DFT results

## Nb2CN (P4/mmm), (001) biaxial strain, ε = +1%
DFT (r2SCAN) results
unit cell dimension a: 3.176 Å
lattice parameter c: 4.422 Å
density: 7.885 g/cm3
mean distance to the closest neighbouring atom: 2.211 Å
shortest bond length from C to its first coordination sphere: 2.211 Å
longest C–X distance (X = first-shell neighbor): 2.246 Å

## Pb2SnZr3O9 (P-3m1)
RPBE results
remark: doubtful: it includes the strain energy of another functional's geometry
enthalpy of formation: -2.30 eV per atom

## Hf3SnO8 (Immm), keeping the SnGe3O8 lattice
DFT (PBE) results
CBM effective mass: 0.59 m0

## Sn2SiC3 (Cm)
PET-OMat-S (machine-learned potential) results
lowest q = 0 optical phonon frequency ν_opt (minus sign if imaginary): -45.28 cm^-1

## Ca2SSe (P-6m2)
PET-OMAD-S (machine-learned potential) results
cell volume per atom: 29.2 A^3/atom

## Si5C4Ge (I-4)
rev-vdW-DF2 results
hole effective mass (harmonic mean over directions): 0.646 m0

## L21 AlRu2Cr
DFT (PBE) results
remark: not the ground state
N(E) within ~0.2 eV of EF: 0.813 states/eV per atom
mean carrier speed at the Fermi energy: 1.801 10⁵ m/s
spin polarization ratio near the Fermi energy: 85.95 %
highest spin moment of any atom: 1.185 μ_B

## WNb (Cmmm), +0.75% axial strain in the [010] direction
optB88-vdW results
N(E) within ~0.2 eV of EF: 0.615 states/eV per atom
mean carrier speed at the Fermi energy: 7.684 10⁵ m/s
energy difference ΔE with respect to the unstrained lattice: 0.590 meV per atom
tension-positive uniaxial stress: 1.367 GPa

## GeSiN2O (Cm), -1% axial strain in the [100] direction
DFT (PBE) results
unit cell dimension a: 5.617 Å
cell parameter along the b axis: 9.192 Å
lattice parameter c: 5.037 Å
density: 3.696 g/cm3
mean distance to the closest neighbouring atom: 1.720 Å
shortest bond length from N to its first coordination sphere: 1.725 Å

## AlY2ScO6 (P-6m2)
MACE-MPA-0 (machine-learned potential) results
lowest q = 0 optical phonon frequency ν_opt (minus sign if imaginary): 100.4 cm^-1

## HgPb5STe5 (Cm)
PET-OMat-S (machine-learned potential) results
lowest q = 0 optical phonon frequency ν_opt (minus sign if imaginary): 10.44 cm^-1

## Cu4SbAs (P4mm)
DFT (PBE) results
remark: doubtful: it includes the strain energy of another functional's geometry
enthalpy of formation: 0.05 eV per atom

## MgCdS2 (P3m1)
PET-OMat-S (machine-learned potential) results
cell volume per atom: 24.6 A^3/atom

## Sn4SiSe10 (P-3m1)
MACE-MPA-0+D3(BJ) (machine-learned potential) results
remark: without LO-TO splitting
highest Γ-point phonon frequency: 337 cm^-1

## HoCoCd2Ga3 (P-4m2), +3% biaxial strain in the (001) plane, other dimensions held
DFT (PBE) results
N(E) within ~0.2 eV of EF: 0.845 states/eV per atom
spin polarization ratio near the Fermi energy: -36.67 %
highest spin moment of any atom: 3.551 μ_B
energy difference ΔE with respect to the unstrained lattice: 15.44 meV per atom
mean in-plane stress σ∥ (positive = tensile): 3.987 GPa

## Sn2GeSi3N8 (Pm)
PET-OMAD-S (machine-learned potential) results
enthalpy of formation: -0.53 eV per atom

## TiHfSnPbO6 (F-43m)
DFT (PBE) results
theoretical direct gap Eg,dir: 2.104 eV

## barium iron tantalate (P4/mmm)
PET-OMat-S (machine-learned potential) results
remark: not the ground state
elastic stiffness c44: 96.50 GPa

## HfSnS2Se2 (P2/m)
r²SCAN+rVV10 results
cell volume per atom: 24.4 A^3/atom

## ZnCd2MgSe4 (Imm2)
DFT (r2SCAN) results
density: 4.916 g/cm3
mean distance to the closest neighbouring atom: 2.540 Å
unit cell dimension a: 8.419 Å
cell parameter along the b axis: 8.460 Å
lattice parameter c: 11.96 Å

## TiSn2S3Se3, sheet, -1% uniaxial strain along a shortest lattice vector
DFT (r2SCAN) results
theoretical band gap: 0.30 eV

## Al5InP2As4 (Pmm2), (010) biaxial strain, ε = +2.4%
HSE06@PBE results
theoretical direct gap Eg,dir: 1.951 eV

## Zn5CdTe6 (C222)
DFT (LDA) results
theoretical band gap: 0.37 eV

## FeEu3O (Pm-3m)
SevenNet-0 (machine-learned potential) results
lowest q = 0 optical phonon frequency ν_opt (minus sign if imaginary): -50.66 cm^-1

## Mo3TaS5Se3 (P3m1), (0001) biaxial strain, ε = +3%
rev-vdW-DF2 results
cell volume per atom: 20.1 A^3/atom

## Dy2Fe11Co6C3 (R-3m)
DFT (PBE) results
unit cell dimension a: 8.580 Å
lattice parameter c: 12.36 Å

## alpha-Pb3SO6
DFT (LDA) results
cell volume per atom: 15.3 A^3/atom
lab value: volume = 16.23 Å³/atom (diffraction)

## Ru5Mo3 (Pmm2), (001) biaxial strain, ε = +3%
DFT (r2SCAN) results
longest Mo–X distance (X = first-shell neighbor): 2.878 Å
(001) out-of-plane strain: -2.375 %

## GaBN2 (Aem2)
r²SCAN+rVV10 results
CBM effective mass: 0.51 m0

## CdZnAl4O8 (F-43m)
DFT (PBEsol) results
remark: doubtful: it includes the strain energy of another functional's geometry
enthalpy of formation: -2.56 eV per atom

## In3P2As (Pmm2), (001) biaxial strain, ε = +1%
PET-OMat-S+D3(BJ) (machine-learned potential) results
energy difference ΔE with respect to the unstrained lattice: 1.262 meV per atom
mean in-plane stress σ∥ (positive = tensile): 0.756 GPa

## W2Ta2S5Se3 (Cm), (100) biaxial strain, ε = +1.5%
optB88-vdW results
cell volume per atom: 20.8 A^3/atom